How well do first-principles methods describe TbInO3 (P63cm)?

Lattice constant a: calculated: AM05 6.302 Å; PBE0 6.309 Å; r2SCAN+D4 6.298 Å; r²SCAN 6.31 Å; HSE06+D3 6.26 Å; GGA-PBE 6.373 Å; DFT-LDA 6.234 Å; HSE 6.31 Å; optB86b-vdW 6.325 Å; GGA-PBEsol 6.294 Å; r2SCAN+rVV10 6.291 Å; HSEsol 6.257 Å; vdW-DF-cx 6.305 Å; SCAN 6.289 Å | expt.: 6.309 Å (273 K, diffraction)
Highest zone-center phonon (calculated without LO-TO splitting): calculated: r²SCAN 643 cm⁻¹ | expt.: 609.8 cm⁻¹ (hexagonal ferroelectric, single crystal, 20 K, polarized Raman scattering); 610 cm⁻¹ (at 20 K, by polarised Raman spectroscopy, on a single crystal)
Lattice constant c: calculated: BLYP 12.5 Å; B3LYP 12.37 Å; r2SCAN0 12.21 Å; HSE 12.26 Å; optB88-vdW 12.36 Å; DFT-LDA 12.13 Å; r²SCAN 12.28 Å; GGA-PBEsol 12.23 Å; HSEsol 12.16 Å; GGA-PBE 12.37 Å; MS2 12.23 Å; PBE0 12.26 Å; vdW-DF2 12.6 Å; RPBE 12.48 Å | expt.: 12.295 Å (hexagonal YMnO3 type); 12.307 Å (273 K, diffraction)
Volume: calculated: LAK 14.51 Å³/atom; rVV10 14.69 Å³/atom; PBE0 14.09 Å³/atom; HSE 14.09 Å³/atom; r2SCAN+D4 14.03 Å³/atom; r²SCAN 14.12 Å³/atom; BEEF-vdW 14.69 Å³/atom; revPBE+D3 14.32 Å³/atom; GGA-PBEsol 13.98 Å³/atom; GGA-PBE 14.51 Å³/atom; B3LYP 14.5 Å³/atom; optB88-vdW 14.37 Å³/atom; DFT-LDA 13.61 Å³/atom; AM05 14.03 Å³/atom | expt.: 14.14 Å³/atom (273 K, diffraction)